r2SCAN gives CoGaRuTi (space group F-43m, no. 216) a shear modulus G of 119 GPa and a modulus of elasticity of 303 GPa.
r2SCAN gives Cu₃Se₂ (space group Imma, no. 74) a shear modulus G of 21 GPa and a modulus of elasticity of 57 GPa.
PBEsol gives CTe₃Zr₅ (space group Pnma, no. 62) a shear modulus G of 36 GPa and a modulus of elasticity of 96 GPa.
r2SCAN predicts that Cr₂GeO₆ (space group Pmn2₁, no. 31) has a shear modulus G of 131 GPa and a modulus of elasticity of 335 GPa.
r2SCAN gives RbKHf4Sb4ON (space group P2/m) a shear modulus G of 22 GPa and a modulus of elasticity of 58 GPa.
In experiments on Ni2O4Si (Fd-3m), the shear modulus is 106 GPa (spinel, single crystal, 298 K). r2SCAN+U gives Ni₂O₄Si (space group Fd-3m, no. 227) a shear modulus G of 110 GPa and a modulus of elasticity of 283 GPa.
r2SCAN gives KNb12C8Se8 (space group P63/mmc) a shear modulus G of 36 GPa and a modulus of elasticity of 90 GPa.
r2SCAN+rVV10 gives Cu₂GeNi₂Zn₃ (space group P4/mmm, no. 123) a shear modulus G of 37 GPa and a modulus of elasticity of 102 GPa.
r2SCAN+U predicts that MnO₃Zn (space group R-3, no. 148) has a shear modulus G of 63 GPa and a modulus of elasticity of 171 GPa.
r2SCAN gives Sn₃Ta₂Zr₃ (space group P6₃/mcm, no. 193) a shear modulus G of 25 GPa and a modulus of elasticity of 71 GPa.
r2SCAN gives Ba₂O₅Ti (space group P2₁2₁2₁, no. 19) a shear modulus G of 35 GPa and a modulus of elasticity of 89 GPa.
r2SCAN gives Lu₃O₇Ta (space group P-1, no. 2) a shear modulus G of 89 GPa and a modulus of elasticity of 229 GPa.
r2SCAN predicts that LiReO4 (space group Cmcm) has a shear modulus G of 22 GPa and a modulus of elasticity of 52 GPa.
r2SCAN+rVV10 predicts that In₃Li₃Se₄SiTe₄ (space group Pc, no. 7) has a shear modulus G of 11 GPa and a modulus of elasticity of 29 GPa.
Experiment gives CNb (Fm-3m) a shear modulus of 198 GPa (room-temperature experiment of Brown et al. 1966) and a Young's modulus of 488 GPa (room-temperature experiment of Brown et al. 1966). r2SCAN gives CNb (space group P6₃/mmc, no. 194) a shear modulus G of 204 GPa and a modulus of elasticity of 502 GPa.
r2SCAN+rVV10 gives C₄LiNa₃O₈ (space group P-1, no. 2) a shear modulus G of 20 GPa and a modulus of elasticity of 51 GPa.
r2SCAN gives B₆CoDy₅O₁₈ (space group P-3, no. 147) a shear modulus G of 64 GPa and a modulus of elasticity of 169 GPa.
r2SCAN predicts that AlCr₂O₆V (space group R3, no. 146) has a shear modulus G of 99 GPa and a modulus of elasticity of 260 GPa.
r2SCAN predicts that Ir₃Ni₂Zn₃ (space group P4/mmm, no. 123) has a shear modulus G of 106 GPa and a modulus of elasticity of 273 GPa.
r2SCAN predicts that La2Ni3Ge5 (space group Ibam) has a shear modulus G of 59 GPa and a modulus of elasticity of 151 GPa.
r2SCAN+rVV10 gives B₆ErHoTa (space group P6mm, no. 183) a shear modulus G of 214 GPa and a modulus of elasticity of 484 GPa.
r2SCAN+U predicts that CaNiO₆TaY (space group Pc, no. 7) has a shear modulus G of 80 GPa and a modulus of elasticity of 209 GPa.
r2SCAN+rVV10 gives BaF₂HLaO (space group R-3m, no. 166) a shear modulus G of 35 GPa and a modulus of elasticity of 91 GPa.
r2SCAN gives AsSi₃Ta₂ (space group P2₁/m, no. 11) a shear modulus G of 133 GPa and a modulus of elasticity of 319 GPa.